Calculated properties

C21H14N2O2 (P-1) was studied in r2SCAN+rVV10, where its mean atoms-in-molecules (AIM) basin volume for C equals 10.5 Å3, its mean atoms-in-molecules (AIM) basin volume for H equals 6.1 Å3, its mean atoms-in-molecules (AIM) basin volume for O equals 16.9 Å3 and its mean atoms-in-molecules (AIM) basin volume for N equals 11.2 Å3.
La5ZnTe4 (I4/m) was studied in r2SCAN+rVV10 (remark: metallic, and in good metals electrons carry most of the heat), where its ratio of bulk modulus to shear modulus equals 2.01, its longitudinal wave speed cL equals 3.86 km/s, its transverse sound velocity equals 2.11 km/s, its mean acoustic wave velocity equals 2.35 km/s, its Debye characteristic temperature equals 218 K and its lower limit of lattice thermal conductivity equals 0.44 W/mK.
CsIO4 (Pnma) was studied in r2SCAN, where its V/N equals 21 Å³/atom. Measurements on it find a volume of 21.20 Å³/atom (diffraction).
NaCuZn2Cl6 (C2/c) was studied in r2SCAN+rVV10 shifted to the HSE06 gap, where its refractive index along the b axis at 589 nm equals 1.76, its refractive index for 589 nm light polarised at an angle of 33° to the a-axis equals 1.76 and its refractive index at 53° from [001] at a wavelength of 589 nm equals 1.78.
Within r2SCAN, Ba3(VO)2(PO4)4 (P-1) is found to have a me* along a of 2.3 m0.
Within r2SCAN, CaNiBN (P4/nmm) is found to have a N-site Vzz of -1.78 ×10²¹ V/m², an asymmetry parameter of the electric field gradient at N of 0.00, a magnitude of the N quadrupole coupling constant of 0.877 MHz and a highest pure quadrupole resonance frequency of nitrogen of 0.658 MHz.
Within r2SCAN, CuHgPdO4 (Imma) is found to have an electron effective mass along c of 0.33 m0, a me* along a of 0.39 m0 and a b-axis electron effective mass of 0.77 m0.
Within r2SCAN+U, ordered Ba2FeW0.5Mo0.5O6 (C2) is found to have a number of electrons in occupied 5p states per Ba atom of 5.9, a barium 5p band centre (filled states only, valence band top at zero) of -11.84 eV, a number of electrons in occupied 3d states per Fe atom of 6.1, an iron 3d band centre (filled states only, valence band top at zero) of -3.52 eV, a number of electrons in occupied 5d states per W atom of 3.0 and a tungsten 5d band centre (filled states only, valence band top at zero) of -5.42 eV.
Nb6MnGa (Pm-3) was studied in r2SCAN, where its N_4d(EF) of Nb in states/(eV·Nb atom) equals 0.67, its N_3d(EF) of Mn in states/(eV·Mn atom) equals 0.31, its N_4s(EF) of Ga in states/(eV·Ga atom) equals 0.028 and its N_4p(EF) of Ga in states/(eV·Ga atom) equals 0.12.
K3InCl4 (Cmmm) was studied in r2SCAN+rVV10, where its mh* along b equals 6.0 m0, its effective mass of holes in the c direction equals 6.7 m0 and its hole effective mass along the a axis equals 8.4 m0.
Within r2SCAN+rVV10, BaGaSb3 (Cc) is found to have an electron effective mass m* of 0.42 m0.
Within r2SCAN, CuNbO3Cl (P-1) is found to have an E_hull of 58 meV atom⁻¹, an energy of cohesion of 5.30 eV/atom and a density of 4.62 g/cm^3.
Within r2SCAN, NbNiZn2 (I4/mmm) is found to have a V/N of 14 Å³/atom.
Within r2SCAN+rVV10, C10H10Cl2N2 (P-1) is found to have a shear modulus μ of 5.2 GPa, a Young's modulus (Y) of 13.5 GPa, a Poisson's ratio (μ) of 0.30, a density of 1.50 g/cm^3, a B of 10.3 GPa and an elastic anisotropy index Aᵁ of 4.3.
Within r2SCAN, TiTa5W4 (P4/mmm) is found to have a g(EF) of 0.90 per eV per atom.
Within HSE06, Lu3Y5O12 (P1) is found to have a theoretical band-gap energy of 5.6 eV.
Within r2SCAN, ZrNbBi (I4/mmm) is found to have a V/N of 22 Å³/atom.
Within r2SCAN, Ba3GdRe2O9 (P63/mmc) is found to have a V/N of 15 Å³/atom.
Cu2CdGeSe2S2 (C2) was studied in r2SCAN, where its bulk modulus B0 equals 70 GPa.
BaSr2Te3 (Immm) was studied in r2SCAN+rVV10, where its mh* along b equals 0.59 m0, its effective mass of holes in the c direction equals 0.70 m0 and its hole effective mass along the a axis equals 0.71 m0.
Ti3NbRh2 (P4/mmm) was studied in r2SCAN, where its elastic constant C11 equals 223 GPa, its elastic constant C12 equals 206 GPa, its elastic constant C13 equals 125 GPa, its elastic constant C33 equals 259 GPa, its elastic constant C44 equals 66.6 GPa and its elastic constant C66 equals 64.8 GPa.
Within r2SCAN, Ca2Pd6InB (C2/m) is found to have a g(EF) of 0.34 per eV per atom.
Within r2SCAN, Na3CeCr2Se6 (C2/m) is found to have a μ0M of 0.29 T and a spin polarisation at the Fermi level of 100 %.
Within r2SCAN, Y2Pd2Al (Immm) is found to have an interband ε2 at 0.5 eV of 62, an interband ε2 at 0.75 eV of 38, an interband ε2 at 1 eV of 38, an interband ε2 at 1.25 eV of 28, an interband ε2 at 1.5 eV of 21 and an interband ε2 at 2 eV of 11.